compound; space group; system; method; remark; result; experimental value
YCrSeO6; No. 163; -; DFT (r2SCAN); -; magnetization M 0.33 Bohr magnetons per atom; -
orthorhombic YCrO3; -; ISPIN = 1; DFT-PBE; -; computed band gap 0.00 eV; -
LiNbO3; No. 12; uniaxial strain ∥ [100]: +0.8%; DFT-PBEsol; -; "energy relative to the unstrained structure 0.241 meV atom⁻¹; axial stress under uniaxial loading (tensile positive) 1.214 GPa"; -
CuI; No. 156; -; r²SCAN+D3(BJ); -; effective mass of electrons 0.24 m_e; CuI (F-43m): electron mass = 0.3 m_e (quoted handbook value)
hexagonal CsMgCl3; -; under biaxial strain of -3.6% in the (0001) plane, other dimensions fixed; DFT-PBE; -; computed band gap 5.32 eV; unstrained CsMgCl3 (P63/mmc): band gap = 8.5 eV
Mo3ReS8; No. 6; -; GFN1-xTB (tight binding); doubtful: it relaxed to a cell whose proportions differ from the given one's by over 8%; D(E) averaged from about 0.4 eV below to about 0.4 eV above E_F 0.231 states/eV per atom; -
pyrochlore In2Ge2O7; -; +2.4% (001) biaxial strain; CHGNet 0.3.0 (machine-learned potential); -; atomic volume 11.3 A^3/atom; unstrained In2Ge2O7 (C2/m): volume = 12.73 Å³/atom (300 K, diffraction)
Mg3Sn; No. 221; -; MACE-MPA-0 (machine-learned potential); without LO-TO splitting; highest Γ-point phonon frequency 216 cm⁻¹; -